Simulation summary

formula & space group & system & functional & remark & result & measured \\
\hline
FeBiSc2O6 & R3, rhombohedral & - & DFT (PBEsol) & - & cell parameter a 5.428 angstrom; unit-cell parameter c 14.22 angstrom; ρ_calc 6.190 g/cm^3; mean nearest-neighbor separation 2.043 angstrom & - \\
SnSiO4 & Imm2, orthorhombic & - & TPSS & - & formation energy from the elements -2.11 eV atom⁻¹ & - \\
RuCoSi4 & R-3m & at 8 GPa & DFT (PBE) & - & N(E) within ~0.2 eV of EF 0.342 states/eV per atom & - \\
B2 AlSc & Pm-3m, cubic & - & DFT (PBEsol) & - & cell parameter a 3.344 angstrom; ρ_calc 3.194 g/cm^3; mean nearest-neighbor separation 2.896 angstrom; distance from scandium to the closest atom in its first coordination shell 2.896 angstrom; maximum distance from Sc to its first-shell neighbors 2.896 angstrom & a = 3.388 Å \\
rock salt quicklime & Fm-3m, cubic & under 9 GPa & GW (G0W0@PBE) & - & calculated Eg 5.92 eV & CaO (Fm-3m) at ambient pressure: band gap = 6.9 eV (direct, from optical data) \\
AgLi2HF2 & P-3m1, trigonal & +1.5% equibiaxial strain in (0001) & WC & doubtful & N(E) within ~0.2 eV of EF 0.070 states/eV per atom & - \\
S & P3221 & +1.5% biaxial strain in the (0001) plane, other dimensions held & PBEsol+D3 & - & lowest zone-center optical phonon frequency (negative if imaginary) 29.79 1/cm & - \\
ZnBa2TeO6 & Fm-3m, cubic & -1% equibiaxial strain in (001) & DFT (PBEsol) & - & ρ_calc 6.987 g/cm^3; mean nearest-neighbor separation 2.143 angstrom; distance from oxygen to the closest atom in its first coordination shell 1.948 angstrom; maximum distance from O to its first-shell neighbors 2.173 angstrom; strain along the (001) plane normal 1.276 % & - \\
Li2SbNbO6 & P4/m, tetragonal & - & DFT (PBEsol) & - & bulk elastic modulus 154 GPa & - \\
CoMgO2 & Pmmm, orthorhombic & cell parameters taken from CdCoO2 & MS2 & - & largest on-site spin moment 2.654 μ_B & - \\
Ta4N5 & I4/m, tetragonal & -1% equibiaxial strain in (110) & DFT (PBEsol) & - & N(E) within ~0.2 eV of EF 0.170 states/eV per atom; E(ε) − E(0) 5.015 meV/atom; half-trace of the in-plane stress tensor (compression negative) -7.180 GPa & - \\
LiMg & P4/mmm & - & DFT (PBE) & - & ρ0λ along c 10.16 10⁻¹⁶ Ω m² & - \\
CoGdCa3O6 & R-3c, rhombohedral & - & PBE+U & - & cell parameter a 9.312 angstrom; unit-cell parameter c 11.09 angstrom & - \\
h-boron nitride & P63/mmc, hexagonal & +0.5% equibiaxial strain in (0001) & rev-vdW-DF2 & - & cell parameter a 2.522 angstrom; unit-cell parameter c 6.553 angstrom; ρ_calc 2.282 g/cm^3; mean nearest-neighbor separation 1.456 angstrom; distance from nitrogen to the closest atom in its first coordination shell 1.456 angstrom; maximum distance from N to its first-shell neighbors 1.456 angstrom & unstrained BN (graphite-like, P63/mmc): density = 2.25 g/cm³ (crystal specific gravity); unstrained BN (hexagonal, P63/mmc): a = 2.5, c = 6.66 Å (298 K) \\
CrAlCsO4 & Imm2, orthorhombic & - & PBE+U & - & cell parameter a 5.737 angstrom; lattice parameter b 9.068 angstrom; unit-cell parameter c 9.968 angstrom & - \\
SnCdS3 & R32, rhombohedral & - & SevenNet-0 (machine-learned potential) & - & Hill shear modulus 14.14 GPa; E_Hill 39.63 GPa; elastic stiffness c11 97.66 GPa; elastic stiffness c12 71.16 GPa; elastic stiffness c13 46.21 GPa; elastic stiffness c33 88.25 GPa & - \\
Hg4SbB3O10 & Cm, monoclinic & - & PBE+D4 & doubtful & directional harmonic mean hole mass ⟨1/mh*⟩⁻¹ 2.542 mₑ & - \\
HfPtSSe3 & - & sheet, +2% biaxial strain in its plane & DFT (PBE) & doubtful & electron affinity 4.81 eV & - \\
ZnAg & P4/mmm, tetragonal & Cmmm starting structure & rSCAN & - & calculated Eg 0.00 eV & ZnAg (phase not stated): band gap = 0 eV (metallic, no gap) \\
Mn2ZnTe4 & Fd-3m, cubic & +0.75% equibiaxial strain in (111) & DFT (PBE) & - & mean atomic volume 27.3 Å^3/atom & - \\
ZnCa2O2Cl2 & I4/mmm, tetragonal & - & DFT (PBE) & - & mean atomic volume 16.9 Å^3/atom & - \\
TaTi & Cmmm, orthorhombic & cell parameters taken from HfTa & DFT (LDA) & - & N(E) within ~0.2 eV of EF 1.989 states/eV per atom; Fermi-surface average of vF 3.233 10⁵ m/s & - \\
Se5Te & C2 & +3% biaxial strain in the (010) plane, other dimensions held & SevenNet-l3i5+D3(BJ) (machine-learned potential) & - & E(ε) − E(0) 9.619 meV/atom; half-trace of the in-plane stress tensor (compression negative) 1.772 GPa & - \\
NbRb3Se4 & I-42m, tetragonal & under 1.5 GPa & revTPSS & - & calculated Eg 2.15 eV & - \\